First-principles data

We ran PBEsol on the (110) facet of AlBiS2 (space group P2/c) (9.6 Å film) and found that its IP is 5.31 eV. In the lab, MgWO4 (P2/c) shows a = 4.686, b = 5.674, c = 4.927 Å (powder XRD, on the paper's own axes). We ran r2SCAN on huanzalaite (MgWO4) and found that its lattice parameter along the a axis is 4.685 Å, its unit-cell edge length b is 5.686 Å and its lattice parameter c is 4.923 Å. We ran r2SCAN on Ag5Sn (space group C2/m) and found that its reflectivity R(λ = 589 nm) is 74.07 %, its real part of the complex refractive index at 589 nm is 1.590, its absorption index k at 589 nm is 4.221 and its absorption index k at 193 nm is 1.429. We ran LAK on the (110) surface of CsK2Sb (space group Fm-3m) (12.1 Å film) (remark: doubtful: it includes the strain energy of another functional's geometry) and found that its surface energy σ is 0.30 J/m². We ran LDA on MgGeAsP (space group I212121) and found that its directionally averaged hole effective mass (harmonic mean) is 0.210 m_0. In experiments on ScPtSn (P-62c), the volume is 19.13 Å³/atom (diffraction). We ran BEEF-vdW on half-Heusler ScPtSn and found that its V/N is 22.4 Å3/atom. When MnBi2GeS6 (space group R3) is calculated with r2SCAN (remark: not the ground state; doubtful: the moment doesn't fit the electron count, so bands are partly filled on this k-mesh), the maximum atom-resolved spin moment is 3.440 μB. We ran r2SCAN on NaCl-type ThN and found that its DOS near EF (about ±0.2 eV) is 0.475 states/eV per atom and its Fermi-surface average of vF is 7.285 10⁵ m/s. When a (001) film of Ca4PtAu (about 11 Å thick (on the ordered crystal's own axes)) is calculated with HSE06, the DOS near EF (about ±0.2 eV) is 0.534 states/eV per atom. We ran PBEsol on the (100) facet of MgPb2SSe2 (space group Imm2) (6.1 Å film) and found that its surface energy σ is 0.73 J/m². When a neutral K vacancy (site 1 of 2) in K2YBiS4 (space group P2/m) (32-atom cell, from the pure elements) is calculated with PBEsol, the formation enthalpy is 3.14 eV. When the (110) facet of MoNi2Zn (space group P4/mmm) (9.3 Å film) is calculated with HSE06 (remark: doubtful: it includes the strain energy of another functional's geometry), the surface energy σ is 2.31 J/m². We ran r2SCAN+SOC on the (11-20) facet of Ga3B2NP4 (space group R3m) (6.9 Å film) and found that its IP is 5.46 eV. When a substitutional Br impurity at the Cl site (Br_Cl) in RhTe6Cl3 (space group R-3c) (1 in 12) is calculated with r2SCAN+D3(BJ)-ATM, the theoretical largest eigenvalue gap in the neighborhood of the Fermi level is 1.339 eV and the theoretical energy gap between occupied and unoccupied states is 1.339 eV. When Sc2Ni3Cu3 (space group R32) is calculated with SCAN+rVV10, the DOS near EF (about ±0.4 eV) is 0.527 states/eV per atom. When the (010) facet of Y2CrMnO6 (space group P21/c) (8.5 Å film) is calculated with HSE06 (remark: not the ground state), the magnetic moment per atom is 0.70 μ_B/atom. We ran optB86b-vdW on VCr (space group Fd-3m) (remark: doubtful: it includes the strain energy of another functional's geometry) and found that its formation energy per atom is -0.05 eV/atom. When IrRh2NiAl4 (space group R-3m) is calculated with MACE-MPA-0 (machine-learned potential), the V/N is 13.3 Å3/atom. In experiments on HfN (Fm-3m), the work function is 3.7 eV. When the (10-10) facet of HfN (space group P63/mmc) (5.4 Å film) is calculated with PBEsol (remark: doubtful), the workfunction is 3.87 eV. When an ultrathin sheet of NbMoSe4 is calculated with PBEsol, the DOS near EF (about ±0.4 eV) is 0.609 states/eV per atom. We ran N12 on the (010) facet of Hf2CrN3 (space group Immm) (8.9 Å film) and found that its magnetic moment per atom is 0.39 μ_B/atom. We ran HSE06 on YAgCuIn (space group F-43m) and found that its DOS near EF (about ±0.4 eV) is 0.274 states/eV per atom. When a neutral Si vacancy (site 7 of 7) in Si7C3Ge4 (space group Cm) (42-atom cell, from the pure elements) is calculated with PBEsol, the formation enthalpy is 1.24 eV. We ran r2SCAN+D3(BJ)-ATM on the (100) facet of TaIrO4 (space group C2/m) (5.9 Å film) and found that its theoretical electronic band gap is 1.41 eV. When CdAt2 (space group R-3m) is calculated with HSE06+D3, the lattice parameter along the a axis is 4.371 Å, the lattice parameter c is 21.66 Å, the theoretical density is 7.402 g/cm^3, the nearest-neighbor distance averaged over all atoms is 3.086 Å and the average interlayer spacing is 7.218 Å. When the (100) facet of Ta5Mo4 (space group I4/mmm) (4.8 Å film) is calculated with r2SCAN, the surface energy σ is 3.58 J/m². We ran optB88-vdW on the (100) facet of SrCa2Cu9 (space group C2/m) (8.4 Å film) (remark: doubtful: the k-mesh, or the interpolation on it, may be too coarse) and found that its DOS near EF (about ±0.2 eV) is 0.384 states/eV per atom. We ran BEEF-vdW on a substitutional Te impurity at the Cl site (Te_Cl) (site 1 of 2) in Zr6NiCl15 (space group Im-3m) (1 in 30) and found that its energy of substitution is 1.97 eV. We ran r2SCAN on Al2Ga3N3As2 (space group C2) and found that its formation energy per atom is -0.59 eV/atom. We ran PET-OMat-S (machine-learned potential) on a neutral Sn antisite on the Si site (Sn_Si) (site 5 of 5) in ordered Sn0.5Si2.5Ge2C (space group P1) (24-atom cell, from the pure elements) and found that its formation enthalpy is 0.79 eV. We ran r2SCAN on the (100) facet of WPt4Cu3 (space group I4/mmm) (3.9 Å film) and found that its DOS near EF (about ±0.2 eV) is 0.701 states/eV per atom. When a neutral missing Ge atom (v_Ge) (next to 4 Si) in ordered Ge1.5Si3.5C (space group Cm) (36-atom cell, from the pure elements) is calculated with LDA (remark: doubtful: it includes the strain energy of another functional's geometry), the formation enthalpy is 2.50 eV.